First-principles data

crystal & symmetry & case & functional & remark & result & experimental value \\
\hline
YbCu$_{2}$ & Fd$\bar{3}$m, No. 227 & - & TPSS & - & density of states within about 0.2 eV of the Fermi energy 0.670 states/eV per atom & - \\
Hf$_{2}$Co$_{3}$Zn & P$\bar{3}$m1, No. 164 & - & DFT (r2SCAN) & - & theoretical density 11.78 g/cc; ⟨d$_{NN}$⟩ 2.566 angstrom; cell parameter a 4.302 angstrom; cell parameter along the c axis 10.54 angstrom; mean distance between the Hf site and its first-shell neighbors 2.784 angstrom & - \\
Ti$_{4}$Ga$_{2}$GeC & P$\bar{3}$m1, No. 164 & - & DFT (r2SCAN) & - & density of states within about 0.2 eV of the Fermi energy 0.633 states/eV per atom & - \\
La9Co2NiBi3 & P-3m1 & - & DFT-PBEsol & - & mean atomic volume 29.2 Å³/atom & - \\
BaNa$_{2}$GeSSe$_{3}$ & Cm, No. 8 & - & DFT (r2SCAN) & - & mean atomic volume 26.8 Å³/atom & - \\
CaSi2 & P4332 & - & PET-OMAD-S (machine-learned potential) & - & mean atomic volume 21.1 Å³/atom & CaSi2 (P-3m1): volume 22.25 Å³/atom (diffraction) \\
C$_{6}$H$_{16}$O$_{14}$ & P$\bar{1}$, No. 2 & under 4 GPa pressure & r²SCAN+D3(BJ) & - & mean atomic volume 6.5 Å³/atom & C6H16O14 (P-1) at ambient pressure: volume 7.50 Å³/atom (295 K, diffraction) \\
WMo$_{2}$O$_{6}$ & C222, No. 21 & - & hybrid DFT (HSE06) & - & calculated band gap E$_{g}$ 0.00 eV & - \\
Mn$_{7}$In$_{2}$O$_{6}$ & C2/m, No. 12 & - & vdW-DF-C09 & - & calculated band gap E$_{g}$ 0.00 eV & - \\
Ba$_{2}$ScBiNb$_{2}$O$_{9}$ & Cmmm, No. 65 & - & DFT (r2SCAN) & - & ΔE$_{f}$ -2.88 eV per atom & - \\
Na$_{2}$CdSiSe$_{3}$Te & Cm, No. 8 & under 0.5 GPa pressure & SevenNet-l3i5 (machine-learned potential) & - & incompressibility 24 GPa & - \\
Pd7Al & I4/mmm & - & EAM (force field) & without LO-TO splitting & highest optical phonon frequency at Γ 274 cm⁻¹ & - \\
infinite-layer CaCoO$_{2}$ & P4/mmm, No. 123 & under 4 GPa pressure & DFT (r2SCAN) & - & mean atomic volume 11.2 Å³/atom & - \\
LaMn$_{2}$ & Fd$\bar{3}$m, No. 227 & using the LaAl$_{2}$ cell parameters & DFT-PBEsol & - & C44 12.31 GPa; maximum spin magnetic moment on a single atom 3.376 μB; ν$_{VRH}$ 0.309; aggregate compressional wave velocity V$_{P}$ 2.618 km/s; polycrystalline shear wave velocity 1.377 km/s; Debye temperature from elastic constants 164.0 K & - \\
chalcopyrite CuAlS2 & I-42d & +6.75% shear strain between [100] and [001] & PBEsol+D3(BJ) & - & harmonic mean of the directional hole effective masses 0.748 mₑ & unstrained CuAlS2 (I-42d): hole mass 1.1 m_e (single crystal, heavy holes, topmost valence band V1, from exciton translation mass 1.0-1.3, exciton reflectivity analysis) \\
Cd$_{2}$Al$_{2}$SiGeO$_{8}$F$_{2}$ & C2, No. 5 & - & DFT-PBEsol & - & incompressibility 133 GPa & - \\
Nb$_{2}$WSi$_{3}$C$_{6}$ & P3m1, No. 156 & ε_[1$\bar{1}$00] = +2%, uniaxial & DFT-PBEsol & - & mean atomic volume 12.0 Å³/atom & - \\
MgCu2-type ScNi$_{2}$ & - & under 5 GPa pressure & AM05 & - & mean atomic volume 12.7 Å³/atom & ScNi2 (Fd-3m) at ambient pressure: volume 13.72 Å³/atom (diffraction) \\
Bi$_{2}$As$_{2}$Se$_{3}$Te$_{3}$ & R3m, No. 160 & - & rev-vdW-DF2 & doubtful: the gap is so narrow that the bands may be crossed or inverted & calculated band gap E$_{g}$ 0.14 eV & - \\
KBaHgSb & P$\bar{4}$3m, No. 215 & - & PET-OMat-S+D3(BJ) (machine-learned potential) & - & mean atomic volume 35.3 Å³/atom & - \\
Rh$_{3}$ReAs$_{4}$ & Pm, No. 6 & - & DFT (LDA) & doubtful: it includes the strain energy of another functional's geometry & ΔE$_{f}$ -0.35 eV per atom & - \\
WSn$_{2}$S$_{6}$ & C2/m, No. 12 & ε_[010] = -2%, uniaxial & DFT (LDA) & - & density of states within about 0.2 eV of the Fermi energy 0.552 states/eV per atom & - \\
RhGa$_{2}$ & P4/mmm, No. 123 & - & PBEsol+DMFT & - & largest lasting magnetic moment of any d shell in the paramagnetic regime 0.056 μB; largest unscreened (instantaneous) d-shell local moment 1.163 μB; mass enhancement factor 1.047 & - \\
Y$_{3}$Ni$_{2}$AuAl$_{3}$ & P$\bar{6}$2m, No. 189 & - & BLYP & - & density of states within about 0.2 eV of the Fermi energy 0.742 states/eV per atom & - \\
Zn$_{3}$Hg$_{3}$S$_{5}$Se & P1, No. 1 & - & hybrid DFT (HSE06) & - & calculated E$_{g}$^dir 1.563 eV & - \\
MoCu$_{3}$Te$_{4}$ & P$\bar{4}$3m, No. 215 & - & hybrid DFT (HSE06) & - & calculated band gap E$_{g}$ 0.00 eV & - \\
Pt$_{4}$Rh & I4/m, No. 87 & - & DFT (r2SCAN) & - & density of states within about 0.2 eV of the Fermi energy 1.801 states/eV per atom & - \\
Cs2InBiBr6 & Fm-3m & +2% biaxial strain in the (001) plane, other dimensions held & PET-OMat-S (machine-learned potential) & - & elastic strain energy 3.499 meV per atom; avg. in-plane stress (+ = tension) 0.601 GPa & - \\
CsKZn2P2 & P-3m1 & on the lattice of CsKZn2As2 & DFT-PBEsol & - & incompressibility 26 GPa & - \\
LaSH & P-6m2 & at 12 GPa & TASK & - & effective mass of electrons 0.39 mₑ & - \\
GaAl$_{4}$BSb$_{6}$ & P3m1, No. 156 & - & PET-OMAD-S (machine-learned potential) & - & G$_{H}$ 28.79 GPa; Hill-averaged Young's modulus 73.41 GPa; C11 93.96 GPa; C12 33.45 GPa; C13 31.15 GPa; C33 111.1 GPa & - \\
Pt$_{2}$Ni$_{2}$GeSi & P4mm, No. 99 & - & DFT-PBEsol & - & cell parameter a 3.575 angstrom; cell parameter along the c axis 6.091 angstrom; theoretical density 12.98 g/cc; ⟨d$_{NN}$⟩ 2.340 angstrom & - \\